Computed values

| compound | symmetry | system | theory | remark | result | lab value |
|---|---|---|---|---|---|---|
| pyrochlore Y2Hf2O7 | Fd-3m | -3% (001) biaxial strain | PBEsol | - | strain energy 27.94 meV atom⁻¹; mean in-plane normal stress in the tension-positive convention -11.88 GPa | - |
| CrMnSe2 | P4/mmm | - | WC | - | N(E) within ~0.2 eV of EF 0.484 states/eV per atom; average electron speed at the Fermi level 5.512 10⁵ m/s; degree of spin polarisation around EF 35.04 %; max. atomic spin moment ms 4.216 μ_B | - |
| MgZnGe2O6 | R3 | +1.2% uniaxial strain along [11-20] | LDA | doubtful | directionally averaged hole effective mass (harmonic mean) 2.422 m_e | - |
| BaSrIn2O5 | Cc | - | PBE+rVV10L | doubtful: it includes the strain energy of another functional's geometry | E_form -2.15 eV per atom | - |
| In4Al2N3As3 | P3m1 | - | BLYP | doubtful: it includes the strain energy of another functional's geometry | E_form -0.10 eV per atom | - |
| ZrS2 | - | 2D slab | PBEsol | - | calculated band gap 1.18 eV | - |
| TiIrPd2Si4 | Pm | -1% (001) biaxial strain | PBE | - | N(E) within ~0.2 eV of EF 0.282 states/eV per atom | - |
| Li2Sb2O3Te3 | R3 | uniaxially strained by -3% along [0001] | PBEsol | - | volume per atom 20.3 Å³ per atom | - |
| LaIr3Ge2 | P6/mmm | +3% uniaxial strain along [1-100] | AM05 | - | volume per atom 17.7 Å³ per atom | - |
| t-Te | - | - | PET-OMat-S+D3(BJ) (machine-learned potential) | - | bulk modulus K 34 GPa | bulk modulus 23 GPa (298 K, isothermal) |
| InGa3O6 | R3 | - | PBE | doubtful | directionally averaged hole effective mass (harmonic mean) 1.520 m_e | - |
| Nb2O5 | Pmmn | - | PBEsol | - | maximum distance from Nb to its first-shell neighbors 2.192 Å | - |
| MgZnTe2 | P3m1 | - | LDA | - | directionally averaged hole effective mass (harmonic mean) 0.274 m_e | - |
| rutile MgF2 | P42/mnm | - | GW (G0W0 from PBEsol) | - | calculated band gap 11.51 eV | band gap 12.0 eV |
| fluorite-type LuH2 | Fm-3m | - | LDA | - | volume per atom 9.9 Å³ per atom | volume 10.62 Å³/atom (diffraction) |
| Al3N2P | P3m1 | - | PBEsol | - | E_form -0.92 eV per atom | - |